Mg1 O2 Sn1 in P4mm, #99 by DFT-LDA -> average volume per atom 16.6 Å³/atom
Al1 Ga1 P2 in P-4m2, #115 by DFT (PBE) -> average volume per atom 20.9 Å³/atom
Cd2 S5 Se3 Zn6 in P3m1, #156, +1.5% biaxial strain in the (11-20) plane by MACE-MPA-0 (machine-learned potential) -> average volume per atom 23.3 Å³/atom
thortveitite-type scandium disilicate by MACE-MPA-0 (machine-learned potential) -> average volume per atom 11.9 Å³/atom; vs measured: volume = 11.47 Å³/atom (diffraction)
Cu2 Ga1 In1 Te4 in I-4, #82 by PET-OMat-S (machine-learned potential) -> average volume per atom 29.7 Å³/atom
Pt1 Si1 Zr1 in Pnma, #62, +1.5% biaxial strain in the (001) plane by PET-OMAD-S (machine-learned potential) -> average volume per atom 16.4 Å³/atom; vs measured: unstrained Pt1 Si1 Zr1 (Pnma): volume = 16.17 Å³/atom (295 K, diffraction)
S4 Sn1 V1 in Imma, #74 by MACE-MPA-0 (machine-learned potential) -> average volume per atom 21.6 Å³/atom
CaCu5-type YCu5 in P6/mmm by DFT (PBEsol) -> average volume per atom 14.3 Å³/atom; vs measured: volume = 14.81 Å³/atom (diffraction)
HfZr5O6 in P-6 by PET-OMat-S (machine-learned potential) -> average volume per atom 12.8 Å³/atom
Ba3 Si4 in P4<sub>2</sub>/mnm, #136 by DFT (PBEsol) -> average volume per atom 29.7 Å³/atom
BaSrTi<sub>2</sub>O<sub>6</sub> (BST50) in Pmm2, #25 by DFT (PBE) -> average volume per atom 12.9 Å³/atom
PbSi3C2Ge2 in Pm by SevenNet-l3i5 (machine-learned potential) (remark: doubtful: it relaxed to a cell whose proportions differ from the given one's by over 8%) -> average volume per atom 17.6 Å³/atom
Li1 Mn4 Na1 S8 in F-43m, #216, at 10 GPa by DFT (PBEsol) -> average volume per atom 15.6 Å³/atom
GeC in I-4m2 by DFT (PBEsol) -> average volume per atom 12.2 Å³/atom
Al1 Cu2 Ga1 O4 in P-3m1, #164, +3% biaxial strain in the (0001) plane by r2SCAN meta-GGA -> average volume per atom 10.9 Å³/atom
Cd1 Hg1 Se1 Te1 in Pmm2, #25, -1% biaxial strain in the (001) plane by PBEsol+SOC -> average volume per atom 31.2 Å³/atom